Computed values

DFT-PBEsol gives Cu2MnSiSe4 (Pmn21) a net spin moment of 0.6 μ_B/atom.
MEAM (force field) predicts that MnFeCo3Ni3 (P4mm) (+3.6% biaxial strain in the (001) plane) has a volume of 12 Å3/atom.
DFT-HSE06 predicts that ScNi₂Pt₂Au (Imm2) has a volume of 15 Å3/atom.
DFT-r2SCAN predicts that PtCo2Ni9 (P4/mmm) (at 4 GPa) has an average DOS within approximately ±0.4 eV of the Fermi level of 1.071 states/eV per atom, a spin polarization near the Fermi level of -71.53 %, an arithmetic mean of the Voigt and Reuss shear moduli of 104.1 GPa, a Hill-averaged Young's modulus of 272.3 GPa, a C11 of 324.9 GPa and a C12 of 177.4 GPa.
MS1 gives MgLa₃Ru (Pm3̄m) (+1% (001) biaxial strain) a volume of 34 Å3/atom.
DFT-HSE06 gives Pb₂CdSnTe₄ (R3m) (-1.5% [0001] uniaxial strain) a volume of 32 Å3/atom.
BEEF-vdW predicts that LuPt₂Ni (P4/mmm) has a theoretical energy band gap of 0.0 eV.
SevenNet-0 (machine-learned potential) gives Nb₆ON₅ (I4/mmm) a volume of 13 Å3/atom.
Experiment gives CsMnSb (P4/nmm) an ordered moment of 4.31 μB (powder, for Mn, 10 K, neutron diffraction). DD-r2SCANH predicts that CsMnSb (P4/nmm) has a theoretical minimum vertical band gap of 1.466 eV and a maximum atom-resolved spin moment of 4.236 μ_B.
DFT-HSE06 gives CoNiInSb (Pmma) (+3% biaxial (100) strain at constant perpendicular cell length) a theoretical energy band gap of 0.0 eV.
PBEsol+DMFT gives TiCu₂Zn (P4/mmm) (in the unit cell of MnCu₂Zn) a theoretical energy band gap of 0.0 eV.
DFT-PBEsol predicts that Cs₂NbI₆ (Fm3̄m) has a volume of 41 Å3/atom.
As measured, unstrained CdAs2 (I4122) has a band gap of 1.0 eV (approximate value, crystalline). DFT-HSE06 gives cadmium diarsenide (CdAs₂) (I4₁22) (+0.8% (100) biaxial strain) a theoretical energy band gap of 0.9 eV.
As measured, unstrained Ni3Ga (Cu3Au type, Pm-3m) has a band gap of 0 eV (a metal, no gap). HISS predicts that Ni₃Ga (I4/mmm) (+1.5% strain along the [110] axis, no transverse cell relaxation) has a theoretical energy band gap of 0.0 eV.
PBEsol+D3 gives GeI₃ (R3̄) (+1.5% (101̄0) biaxial strain) a theoretical energy band gap of 1.4 eV.
HSE06+D3 gives C6H10N2O4 (Ibam) (at 2 GPa) a theoretical minimum vertical band gap of 2.443 eV.
MACE-MPA-0 (machine-learned potential) predicts that Ba₂SrInO (P4/mmm) has a volume of 32 Å3/atom.
LAK gives Sc₂SiSe (R3̄m) (in the unit cell of Sc₂SiS) a theoretical energy band gap of 0.0 eV.
WC gives Zn4S3Te (R3m) (at 2 GPa) a theoretical energy band gap of 0.3 eV.
DFT-HSE06 gives CoIr2Pd3 (R32) (remark: doubtful: the cell isn't fully relaxed) a net spin moment of 1.0 μ_B/atom.
DFT-PBEsol predicts that Ta₅Mn₄Co (P4/mmm) has a lowest ω_opt(Γ) (< 0 if imaginary) of 51.05 cm-1.
EAM (force field) predicts that NiCu7 (I4/mmm) has a C44 of 82.45 GPa, an isotropic Poisson ratio (VRH) of 0.324, a vL (polycrystal) of 4.829 km/s, an isotropic aggregate VS of 2.462 km/s and a Debye temperature ΘD from the average sound velocity of 361.6 K.
DFT-r2SCAN gives TiCo₆Si₅ (Cmmm) a volume of 11 Å3/atom.
vdW-DF2 gives Sn₅Cd₂Se₃Te₄ (Imm2) an average DOS within approximately ±0.4 eV of the Fermi level of 0.179 states/eV per atom.